DFT results

Within RPBE, Cu3AgTi4 (Amm2) (+2% isotropic strain within the (001) plane) is found to have a density of states within about 0.2 eV of the Fermi level of 0.599 states/eV per atom. HgCd6Te7 (R3m) was studied in Stillinger-Weber (force field), where its volume equals 34 Å³ per atom. Mo4S5Se3 (P3m1) (-2.4% isotropic strain within the (0001) plane) was studied in PBE+D3(BJ), where its mean electron effective mass equals 0.63 electron masses. Within rVV10, Hg3SnSe2Te2 (Pm) is found to have a density of states within about 0.2 eV of the Fermi level of 0.445 states/eV per atom. Within PBE, a sheet of Bi2S3 is found to have an ionization potential of 6.5 eV. Within GFN1-xTB (tight binding), Ti8C5 (R-3m) (uniaxially strained by +1.5% along [0001]) is found to have an energy relative to the unstrained cell of 2.127 meV/atom and a uniaxial stress, positive in tension of 3.727 GPa. Within MACE-MPA-0 (machine-learned potential), Cd6S4TeSe (R3) (remark: without LO-TO splitting) is found to have a highest zone-center phonon frequency of 253 cm⁻¹. HInO2 (Pmn21) (uniaxially strained by +1.5% along [001]) was studied in PBEsol, where its lattice constant a equals 3.282 Å, its lattice constant b equals 4.529 Å, its lattice constant c equals 5.374 Å, its density equals 6.145 g/cm³, its mean distance to the nearest neighbour equals 1.433 Å and its shortest distance from O to its first shell of neighbours equals 1.083 Å. Experiment gives HInO2 (Pmn21) a = 3.27, b = 4.56, c = 5.26 Å (diffraction, on the paper's own axes). Experiment gives unstrained HInO2 (Pmn21) a density of 6.25 g/cm³ (X-ray density). Within GW (G0W0 from PBE), hafnium titanate (P-4m2) is found to have a calculated smallest direct gap of 3.958 eV. Within PBEsol, Ge2SnSe2Te (Imm2) is found to have a volume of 25 Å³ per atom. Within PBEsol, cesium copper tribromide (C2221) (-1.5% isotropic strain within the (010) plane) is found to have a volume of 29 Å³ per atom. In experiments on unstrained CsCuBr3 (C2221), the volume is 30.98 Å³/atom (diffraction). Within LDA, SnMgSeTe (P4/mmm) (under uniaxial strain of +1.5% in the [110] direction, other dimensions fixed) is found to have an energy relative to the unstrained cell of 2.058 meV/atom and a uniaxial stress, positive in tension of 1.657 GPa.